Simulation summary

Crystal	Symmetry	Theory	Result	observed
SrCu2O2	I41/amd	r2SCAN+rVV10	B0 87 GPa	-
Sc4Rh7Al6	Im-3m	r²SCAN	ρ_calc 6.52 g cm⁻³; atomisation energy per atom 5.35 eV/atom; electronic DOS g(EF) 0.568 per eV per atom	-
orthorhombic LiBaVS4	Ama2	GGA-PBE	ρ_calc 2.95 g cm⁻³; atomisation energy per atom 4.36 eV/atom	-
orthorhombic U3Pt4Ge4	Immm	r²SCAN	largest local moment 2.51 μB; Js 0.00 T; abs((N_↑ − N_↓)/(N_↑ + N_↓)) at EF 0.0 %; energetic preference for ferromagnetism over the lowest-lying alternative ordering -16 meV per magnetic atom	-
monoclinic LiLuO2	P21/m	HSE	theoretical electronic band gap 5.6 eV	-
cubic Cs3As	Pm-3m	r2SCAN+rVV10	volume per atom 42 Å³/atom	Cs3As (P63cm): volume 46.77 Å³/atom (293 K, diffraction)
PbYb2Cl6	P21/m	r²SCAN	formation energy -2.2 eV/atom	-
Sc2ZrAs2Se2	P63/mmc	r2SCAN+rVV10	ρ_calc 4.81 g cm⁻³; energy relative to competing phases 109 meV/atom; atomisation energy per atom 5.25 eV/atom; electronic DOS g(EF) 0.23 per eV per atom	-
orthorhombic NiF3	Imma	r2SCAN+U	magnetization M 0.2 μB/atom	-
tetragonal ReIr	P4/mmm	r²SCAN	formation energy -0.2 eV/atom	-
CsCl-type TiBe	-	r2SCAN+rVV10	magnetization M 0.0 μB/atom	-
GdCo2Be3	P6/mmm	r²SCAN	largest local moment 7.12 μB; Js 0.00 T; abs((N_↑ − N_↓)/(N_↑ + N_↓)) at EF 0.0 %; energetic preference for ferromagnetism over the lowest-lying alternative ordering -20.9 meV per magnetic atom	-